Compound	Space group	Case	observed	Functional	Volume per atom [Å3/atom]
tetragonal Hf4Ni	#139	-	-	DFT (r2SCAN)	19.6
K2CAs2	C2/m	-	-	DFT (r2SCAN)	31.4
cubic Ba2FeRuO6	#225	-	-	PBEsol+U	12.7
IrNi3	Imm2	-	-	DFT-PBEsol	11.5
orthorhombic Li2Au2SeS	#38	1 + 1 superlattice	-	DFT-PBEsol	23.4
trigonal TaTi	#164	2 + 2 superlattice	-	DFT-PBEsol	17.4
orthorhombic Pt10CdIn	#65	1 + 1 superlattice	-	DFT-PBEsol	15.6
ε-Cu3Sn	#59	-	volume 14.05 Å³/atom (diffraction)	DFT-PBEsol	13.8
rhombohedral NbSeSH	#160	1 + 1 superlattice	-	rVV10	16.4
orthorhombic Fe2Ni5Pd5	#51	2 + 2 superlattice	-	EAM (force field)	12.8
monoclinic LaPdAlGa	#12	2 + 2 superlattice	-	DFT-PBEsol	21.0
orthorhombic TiNbMoCu	#47	1 + 1 superlattice	-	PET-OMat-S (machine-learned potential)	15.7
rhombohedral Hf2Sc2IrNi2Zn	#166	2 + 2 superlattice	-	DFT-PBEsol	16.4
CoCuF4	Cmmm	1 + 1 superlattice	-	PET-OMat-S (machine-learned potential)	11.8
LiAu2	Fd-3m	-	-	PET-MAD-S 1.6 (machine-learned potential)	19.1
Ti4V	I4/m	-	-	DFT-PBEsol	15.8
tetragonal Si2SnGe	#115	3 + 3 superlattice	-	DFT (r2SCAN)	24.2
CsCl-type RuSi	Pm-3m	-	-	DFT (r2SCAN)	12.4
BaPb2	P-3m1	-	-	HSE12s	37.8
cubic AuZn2	#225	-	-	DFT-PBEsol	17.9
orthorhombic BaCaO4	#65	1 + 1 superlattice	-	DFT-PBEsol	14.3
trigonal HfZrCu2Ga2	#164	1 + 1 superlattice	-	hybrid DFT (HSE06)	16.5
Ir4CoPtNi2	P-4m2	2 + 2 superlattice	-	DFT-PBEsol	12.8
rhombohedral MoB2	-	-	MoB2 (P6/mmm): volume 8.27 Å³/atom (diffraction)	SevenNet-l3i5 (machine-learned potential)	9.2
AgCd5	P4/mmm	-	-	DFT-PBEsol	19.7
monoclinic Ca2PtRhSi2	#11	2 + 2 superlattice	-	DFT (r2SCAN)	19.8
tetragonal YLuLa6O2	#123	1 + 1 superlattice	-	DFT-PBEsol	26.2
orthorhombic Rb2AgAuC4	#47	1 + 1 superlattice	-	DFT-PBEsol	26.5
rhombohedral Ir3Rh3Sn2	#166	2 + 2 superlattice	-	DFT (r2SCAN)	15.4
orthorhombic CdTiAlGa	#25	2 + 2 superlattice	-	DFT (r2SCAN)	16.7
monoclinic Zr8TeSe2S	#8	1 + 1 superlattice	-	hybrid DFT (HSE06)	21.9
trigonal CVMo	#156	3 + 3 superlattice	-	DFT-PBEsol	11.5